r2SCAN meta-GGA run on InGa2AlSb2As2 (space group Cm) finished: cell volume per atom = 27.2 Å³/atom
Stillinger-Weber (force field) run on ordered ZnS0.5Se0.5 (space group Cm) finished: cell volume per atom = 21.4 Å³/atom
GGA-PBE run on ordered AlSb0.5P0.5 (space group Cm) finished: cell volume per atom = 25.1 Å³/atom
CHGNet 0.3.0 (machine-learned potential) run on alpha-divanadium pentoxide finished: cell volume per atom = 13.1 Å³/atom [measured: volume = 12.80 Å³/atom (292 K, diffraction)]
PET-OMAD-S+D3(BJ) (machine-learned potential) run on ordered GaP0.8As0.2 (space group R3m) finished: cell volume per atom = 20.0 Å³/atom
GGA-PBE run on Cs2O (space group R-3m) finished: cell volume per atom = 39.5 Å³/atom [measured: volume = 33.10 Å³/atom (diffraction)]
GGA-PBE run on Ga6PAs5 (space group Cm) finished: cell volume per atom = 23.2 Å³/atom
PET-OMat-S (machine-learned potential) run on In2PAs (space group P3m1) finished: cell volume per atom = 28.0 Å³/atom
EAM (force field) run on Ni2W7Fe (space group Amm2) finished: cell volume per atom = 14.8 Å³/atom
PET-OMAD-S (machine-learned potential) run on TiVSi4 (space group Amm2) finished: cell volume per atom = 13.3 Å³/atom
GGA-PBEsol run on ordered Sn0.25Si0.25Ge0.5 (space group Pmn2_1) finished: cell volume per atom = 24.6 Å³/atom
SevenNet-0 (machine-learned potential) run on cubic perovskite barium metatitanate finished: cell volume per atom = 13.1 Å³/atom [measured: volume = 12.86 Å³/atom (diffraction)]
PBE+D3(BJ) run on ordered Na0.5Li0.5H (space group P4/mmm) finished: cell volume per atom = 10.6 Å³/atom
r2SCAN meta-GGA run on LaCa (space group Pm-3m) finished: cell volume per atom = 40.2 Å³/atom
GGA-PBEsol run on HgCdSSe (space group R3m) finished: cell volume per atom = 26.8 Å³/atom
DFT-LDA run on SiGe5C6 (space group P31m) finished: cell volume per atom = 11.4 Å³/atom
r2SCAN meta-GGA run on CuCaP (space group P6_3/mmc) finished: cell volume per atom = 18.3 Å³/atom
GGA-PBEsol run on WTi2Si6 (space group C222) finished: cell volume per atom = 13.6 Å³/atom
PET-OMat-S (machine-learned potential) run on hexagonal diamond elemental silicon finished: cell volume per atom = 20.4 Å³/atom [measured: Si (Fd-3m): volume = 20.02 Å³/atom (298 K, diffraction)]
GGA-PBEsol run on PbSr2BaO (space group P4/mmm) finished: cell volume per atom = 28.9 Å³/atom
PET-MAD-S 1.6 (machine-learned potential) run on NbC (space group F-43m) finished: cell volume per atom = 14.1 Å³/atom [measured: NbC (Fm-3m): volume = 11.16 Å³/atom (diffraction)]
revPBE run on IrSbS (space group Pmn2_1) finished: cell volume per atom = 20.1 Å³/atom [measured: IrSbS (Pca21): volume = 18.23 Å³/atom (diffraction)]
SevenNet-l3i5 (machine-learned potential) run on ordered Hf0.5Ti0.5O2 (space group Pmmm) finished: cell volume per atom = 11.8 Å³/atom
GGA-PBE run on rock-salt indium mononitride (space group Fm-3m) finished: cell volume per atom = 13.3 Å³/atom [measured: InN (P63mc): volume = 15.39 Å³/atom (diffraction)]